With DFT (r2SCAN), we obtain for Cd7 Se3 Te4 [R3m] (+3.6% shear strain between [1-100] and [0001]) a computed VBM–CBM gap of 0.6 eV. Calculations on C2H3AgClN [P21/m] with HSE06+D3 yield a computed VBM–CBM gap of 4.6 eV. Calculations on As1 Cu3 Te4 [I-42m] (+4.5% shear strain between [110] and [001]) with hybrid DFT (HSE06) yield a computed VBM–CBM gap of 0.0 eV. With PBEsol+D3(BJ), we obtain for wurtzite-kesterite Ag2ZnSiS4 (+3% uniaxial strain along [010]) a computed VBM–CBM gap of 1.6 eV. In experiments on unstrained Ag2ZnSiS4 (monoclinic, Pc), the band gap is 3.28 eV (direct). With HLE17, we obtain for Ga1 Ni3 Pt2 [Cmmm] (on the lattice of Ni3Cu2Ga) a computed VBM–CBM gap of 0.0 eV. With RS-DDH, we obtain for CH7F5N6O2S [P-1] a computed VBM–CBM gap of 7.4 eV. Calculations on O2 Ta1 [P2_1/c] with v2-sregTM (remark: doubtful: the gap is so narrow that the bands may be crossed or inverted) yield a computed VBM–CBM gap of 0.1 eV. Experimentally, O2 Ta1 (P42/mnm) has a band gap of 0.3 eV (film, spectroscopic ellipsometry). Calculations on Hg1 N3 [P2_1/c] (at 1 GPa) with MS1 yield a computed VBM–CBM gap of 2.6 eV. With RS-DDH, we obtain for CsNa2AsSe4 [I-42m] a computed VBM–CBM gap of 2.7 eV. Calculations on CO2 phase III (+2.4% uniaxial strain along [100]) with DD-r²SCANH yield a computed VBM–CBM gap of 11.9 eV. Calculations on Cr1 Fe1 Ir2 [Pmmm] (+3% biaxial strain in the (001) plane, other dimensions held) with HISS yield a computed VBM–CBM gap of 0.0 eV. With revTPSS, we obtain for Al6 Ta1 Ti1 [C2/m] a computed VBM–CBM gap of 0.0 eV. With HSE12s, we obtain for V [Pm-3n] a computed VBM–CBM gap of 0.0 eV. As measured, V (phase not stated) has a band gap of 0 eV (metallic, no gap). With DFT (r2SCAN), we obtain for Al4 Co2 Sc3 [P-6] (spins ferromagnetic) a computed VBM–CBM gap of 0.0 eV. Calculations on Sc2Ir3Sn2 [R3m] with DFT (r2SCAN) yield a computed VBM–CBM gap of 0.0 eV. Calculations on Al2 Co1 Ni1 [Pmma] (on the lattice of RhNiAl2) with DFT (LDA) yield a computed VBM–CBM gap of 0.0 eV. Calculations on Ta3SnO8 [P2] (on the lattice of V3SnO8) with DFT (LDA) yield a computed VBM–CBM gap of 0.0 eV. With HSE06@PBE, we obtain for Al1 Ga1 S4 Zn1 [I-4] a computed VBM–CBM gap of 4.0 eV. With PBEsol+DMFT, we obtain for Co1 La1 [P6_3/mmc] (-0.5% biaxial strain in the (0001) plane) a computed VBM–CBM gap of 0.0 eV. Calculations on Cd1 Cu1 La3 Si2 Zn2 [Amm2] with DFT (r2SCAN) yield a computed VBM–CBM gap of 0.0 eV. With DFT (PBEsol), we obtain for S3 Te1 Ti5 [Cm] (on the lattice of Zr5TeS3) a computed VBM–CBM gap of 0.0 eV. With WC, we obtain for ordered Sr0.5Ca0.5Pd4Sn2 [I422] a computed VBM–CBM gap of 0.0 eV. With hybrid DFT (HSE06), we obtain for ordered In0.5Al0.5Te [Cm] a computed VBM–CBM gap of 1.0 eV. With DFT (LDA), we obtain for Bi4 Si1 Te7 [P-3m1] (+1.5% biaxial strain in the (0001) plane) a computed VBM–CBM gap of 0.4 eV. With rMS-RPBEl, we obtain for Hf1 Pt2 S2 Se4 [P3m1] (at 1 GPa) a computed VBM–CBM gap of 0.2 eV. With ωB97X, we obtain for Cd2 Hg1 Mg3 Se6 [P3m1] (at 2 GPa) a computed VBM–CBM gap of 6.0 eV. Calculations on ordered InTe0.5Se0.5 [P-3m1] with GW (G0W0@r²SCAN) yield a computed VBM–CBM gap of 1.0 eV. With DFT (r2SCAN), we obtain for Be3 Hg2 Se3 Te2 [Cm] (+1% uniaxial strain along [010]) a computed VBM–CBM gap of 0.9 eV. With hybrid DFT (HSE06), we obtain for Ba6 Bi3 N2 [I4/mmm] (-1% uniaxial strain along [110]) (remark: doubtful: it relaxed to a cell whose proportions differ from the given one's by over 8%) a computed VBM–CBM gap of 0.0 eV. Calculations on Cd1 Pb3 S3 Se1 [R3m] with DFT (r2SCAN) yield a computed VBM–CBM gap of 0.9 eV. Calculations on Al2 Cd1 O4 [P-42m] with hybrid DFT (HSE06) yield a computed VBM–CBM gap of 4.1 eV. Calculations on Cd2MgSe3 [Immm] with WC yield a computed VBM–CBM gap of 0.0 eV.